Calculated properties

TlInGa2P4 [I-4]
functional: HSE06
formation energy: -0.29 eV/atom

NiGeS [Pmn2_1, #31]
functional: Boltzmann equation in r²SCAN+rVV10
remark: without scattering by electrons; metallic, and in good metals electrons carry most of the heat; the lattice part leaves out scattering by electrons, so may be too high
ratio of maximum to minimum directional lattice thermal conductivity at 300 K from the Boltzmann transport equation with the r2SCAN functional: 1.12
smallest eigenvalue of the κ_L tensor at 300 K (r2SCAN-BTE): 21.43 W/(m K)
average lattice thermal conductivity at 300 K from the Boltzmann transport equation with r2SCAN: 22.52 W/(m K)

ZnO [F-43m], temperature: 300
functional: Boltzmann equation in r²SCAN
average lattice thermal conductivity at 300 K from the Boltzmann transport equation with r2SCAN: 52.95 W/(m K)
lowest directional κ_L at 300 K (r2SCAN): 52.9 W/(m K)
ratio of maximum to minimum directional lattice thermal conductivity at 300 K from the Boltzmann transport equation with the r2SCAN functional: 1.00
mean relative spectral width of the phonon modes at 300 K from Boltzmann transport theory at the r²SCAN level: 0.72 %
Wigner coherence term as a fraction of the total lattice thermal conductivity at 300 K (r2SCAN, Boltzmann transport): 0.50 %
experimental value: ZnO (P63mc): thermal conductivity = 0.6 W/(cm K), or 60 W/(m K)

SnSb2Te4 [P6_3mc, #186]
functional: r²SCAN+rVV10
calculated band gap: 0.40 eV

CuCaLiSiS4 [P3_1, #144]
functional: r2SCAN
minimum principal strain per unit electric field along the polar axis: -4.1 pC/N
highest piezoelectric charge constant in shear: 14.5 pC/N
k²_max (thickness-shear mode): 3.9 %
sensor FOM (clamped thin film): 4.0 GV/m

SiO2 [P3221], temperature: 300
functional: Boltzmann equation in PET-MAD, on a structure that the potential relaxed and DFT didn't
coherence (tunnelling) conductivity normalised to total κ_L at 300 K (BTE, MLIP force constants): 5.19 %
proportion of heat-carrying phonon scattering due to 4-phonon interactions at 300 K (Peierls-Boltzmann equation, machine-learning force field): 15.6 %
phonon mean free path at 50% cumulative lattice thermal conductivity at 300 K (BTE, machine-learning potential): 10.6 nm
κ_L along a at 300 K (MLIP, BTE): 5.02 W/(m K)
BTE-calculated LTC along the b axis at 300 K using a machine-learning force field (MLFF): 5.02 W/(m K)
κ_L,c(300 K) from MLIP + phonon BTE: 10.36 W/(m K)
experimental value: SiO2 (low quartz, P3121): thermal conductivity = 10.4 W/(m K) (single crystal, along c, 298 K); SiO2 (quartz, P3121): thermal conductivity = 0.0621 W/(cm K) (single crystal, in the basal plane, 300 K, recommended values, high purity)

Ni5SbTe2 [I4/mmm]
functional: r²SCAN+rVV10
net spin moment: 0.00 μ_B/atom

PtCuO2 [Pmna, #53], temperature: 300
functional: Boltzmann equation in r²SCAN+rVV10
remark: without scattering by spins
isotropically averaged lattice contribution to the thermal conductivity at 300 K (vdW-corrected r2SCAN): 51.2 W/(m K)
smallest eigenvalue of the κ_L tensor at 300 K (r2SCAN-BTE): 42.22 W/(m K)
ratio of maximum to minimum directional lattice thermal conductivity at 300 K from the Boltzmann transport equation with the r2SCAN functional: 1.36

Ta3B8 [P6/mmm]
functional: r2SCAN
density: 9.92 g/cm^3
decomposition energy (negative if stable): 75 meV/atom
cohesive energy: 7.26 eV/atom
DOS at the Fermi level: 0.23 per eV per atom

Ge4SiO4TeSe5 [P-4, #81]
functional: HSE06
calculated band gap: 2.91 eV

MoWSrO7 [P2_1/c, #14]
functional: r2SCAN
net spin moment: 0.00 μ_B/atom

HfPbO3 [R3c, #161]
functional: r²SCAN+rVV10
V/N: 14.0 A^3/atom
experimental value: HfPbO3 (Pbam): volume = 14.10 Å³/atom (100 K, diffraction)

Cd2Te3O8 [C2/c], (001) surface
functional: r2SCAN
surface energy σ: 0.35 J/m2

Sn2CuCoTi2 [P-4m2, #115]
functional: r2SCAN
formation energy: -0.36 eV/atom

Mo2Ti3ScC6 [R-3m, #166]
functional: r2SCAN
elastic shear modulus: 172 GPa
Young modulus: 426 GPa

Ta2BaNaO5N [P4mm, #99]
functional: r2SCAN
V/N: 13.2 A^3/atom